| Compound | Space group | System | experiment | Method | Remark | Calculated energy gap [eV] |
|---|---|---|---|---|---|---|
| Hf2NiRu | #123 | biaxially strained by +2% in the (001) plane, cell otherwise fixed | - | LDA+SOC | - | 0.00 |
| ordered Ga0.2Al0.8P | #44 | 0.5 GPa | - | revTPSS | - | 1.55 |
| rock-salt AgCl | - | - | band gap 3.0 eV | GFN1-xTB (tight binding) | - | 1.88 |
| AlB3P4 | #44 | 2 GPa | - | PBE+D3(BJ) | - | 0.00 |
| Li2ZnCdP2 | P-4m2 | - | - | PBE+D3 | - | 0.93 |
| MgCuP | Pnma | +5.4% shear strain between [001] and [010] | - | HSEsol | - | 0.62 |
| AlSn3 | #187 | - | - | LDA (VWN) | - | 0.00 |
| InAlP2 | P3m1 | - | Al0.5In0.5P (alloy, F-43m): smallest direct gap 2.69 eV (film, 5 K) | DFT (PBE) | - | 1.47 |
| HfNbO8Zr2 | #25 | under biaxial strain of +3.6% in the (001) plane | - | DFT (PBE) | - | 0.00 |
| ordered In2S2.5Se0.5 | #5 | - | - | DFT (PBE) | doubtful: the gap is so narrow that the bands may be crossed or inverted | 0.04 |
| CGeSi14 | P-4m2 | - | - | PW91 | - | 0.15 |
| ordered Hf0.5Ti0.5SiO4 | #119 | - | - | DFT (LDA) | - | 2.42 |